Simulation summary

Compound  Space group  System  expt.  Functional  Volume [Å³ per atom]
WO3  Pm-3m  -2% uniaxial strain along [110]  unstrained WO3 (P21/c): volume = 13.22 Å³/atom (diffraction)  PET-OMAD-S (machine-learned potential)  14
GdGa$_{2}$AlO$_{6}$  Cm, No. 8  -  -  DFT-PBEsol  12
RbWO3  Pm-3m  -  -  DFT-PBEsol  12
ordered Sc$_{0.5}$Al$_{0.5}$N  P4/mmm, No. 123  -  -  DFT-PBEsol  10
Co$_{4}$HfZrSi$_{4}$  C2/m, No. 12  -  -  PET-OMat-S (machine-learned potential)  13
ordered Zr$_{0.25}$Ti$_{0.75}$Si  Pm, No. 6  at 2 GPa  -  DFT-PBE  16
trigonal CsTlI2  P-3m1, #164  -  -  PET-MAD-S 1.6 (machine-learned potential)  50
YbGeP$_{2}$  P3m1, No. 156  at 1 GPa  -  DFT-r2SCAN  25
HgBa2Ca2Cu3O8  P4/mmm  -  -  DFT-r2SCAN  15
ordered Ir$_{2}$Si$_{0.5}$Ge$_{0.5}$  P$\bar{6}$m2, No. 187  -  -  DFT-PBEsol  14
Ga$_{4}$PbSi  R3m, No. 160  -1% axial strain in the [0001] direction  -  PET-OMat-S (machine-learned potential)  22
K$_{2}$Ag$_{2}$SeTe  P4mm, No. 99  -  -  PBE+D3  28